## MgCdHg<sub>2</sub>Te<sub>4</sub> [P3m1, No. 156]
HSE06 results
computed band-gap energy: 0.60 eV

## B2 NpAs
HSE06 results
computed band-gap energy: 0.00 eV

## BaAu<sub>2</sub>VSe<sub>4</sub> [I222, No. 23], FM state
HSE06 results
remark: doubtful
computed band-gap energy: 0.21 eV

## Ti<sub>2</sub>V<sub>2</sub>C<sub>3</sub> [R3m, No. 160]
PBEsol results
computed band-gap energy: 0.00 eV

## Lu<sub>3</sub>ScGe<sub>4</sub> [Cm, No. 8], -1% isotropic strain within the (010) plane
rev-vdW-DF2 results
computed band-gap energy: 0.00 eV

## TiCo<sub>7</sub> [Fm-3m, No. 225], -0.75% isotropic strain within the (001) plane
r2SCAN results
remark: doubtful
computed band-gap energy: 0.00 eV

## CoNi<sub>2</sub>Cu<sub>3</sub>Al<sub>6</sub> [Pm, No. 6], +4.5% isotropic strain within the (001) plane
r2SCAN results
computed band-gap energy: 0.00 eV

## ZrNbGa<sub>4</sub> [P6/mmm, No. 191]
PBEsol results
computed band-gap energy: 0.00 eV

## α-MnSO<sub>4</sub>, (001) plane strained biaxially by -3.6%, remaining dimensions unchanged
r2SCAN results
computed band-gap energy: 2.61 eV

## C<sub>12</sub>H<sub>4</sub>F<sub>4</sub>Cl<sub>2</sub>O<sub>2</sub> [P-1, No. 2]
rVV10 results
computed band-gap energy: 1.17 eV

## TaSn<sub>2</sub>PtS<sub>8</sub> [P2/m, No. 10], +1% isotropic strain within the (001) plane
LDA results
computed band-gap energy: 0.00 eV

## scheelite-type YVO<sub>4</sub> [I4<sub>1</sub>/a, No. 88]
DD-RSH-CAM results
computed band-gap energy: 5.80 eV
experimental value: YVO4 (zircon, I41/amd): band gap = 3.8 eV (single crystal, optical absorption and reflectance)

## Ag<sub>2</sub>PbTe<sub>3</sub> [Cmc2<sub>1</sub>, No. 36]
HSE06 results
computed band-gap energy: 0.00 eV

## HgF [I4/mmm, No. 139]
HSE06+D3 results
computed band-gap energy: 2.51 eV

## SrPbSi [Pnma]
LDA results
computed band-gap energy: 0.00 eV

## VNi<sub>7</sub>Ge<sub>2</sub> [I4/mmm, No. 139], at p = 6 GPa
MS2 results
computed band-gap energy: 0.00 eV

## Sr<sub>3</sub>Sc<sub>2</sub>O<sub>6</sub> [I4/mmm, No. 139], +6.75% [100]/[001] shear strain
GW (G₀W₀@r²SCAN) results
computed band-gap energy: 4.10 eV

## Mg<sub>3</sub>Hg<sub>2</sub>ZnTe<sub>6</sub> [Cm, No. 8], same cell size and shape as Cd<sub>3</sub>Hg<sub>2</sub>ZnTe<sub>6</sub>
HSE06 results
computed band-gap energy: 1.56 eV

## N [Immm], at 6 GPa
HSE06+D3 results
computed band-gap energy: 8.40 eV
experimental value: N2 (Pa-3): optical gap = 8.5 eV (film, 6 K, VUV absorption)

## KNaTl<sub>2</sub>Cl<sub>8</sub> [I-4, No. 82]
HSE06 results
computed band-gap energy: 3.52 eV

## C<sub>8</sub>H<sub>20</sub>AsLiO<sub>4</sub> [C2/c, No. 15], at p = 9 GPa
HSE06+D3(BJ) results
computed band-gap energy: 0.96 eV

## Ba<sub>3</sub>In<sub>2</sub>As<sub>2</sub>P<sub>2</sub> [Cm, No. 8], -0.75% isotropic strain within the (001) plane
GW (G₀W₀@r²SCAN) results
computed band-gap energy: 0.67 eV

## C<sub>2</sub>N<sub>4</sub>O<sub>4</sub>Se<sub>3</sub> [C2/c, No. 15], same cell size and shape as C<sub>2</sub>N<sub>4</sub>O<sub>4</sub>S<sub>3</sub>
HSE06+D3(BJ) results
computed band-gap energy: 1.73 eV

## AlBiSe [P2<sub>1</sub>/m, No. 11]
HSE06+D3 results
computed band-gap energy: 1.05 eV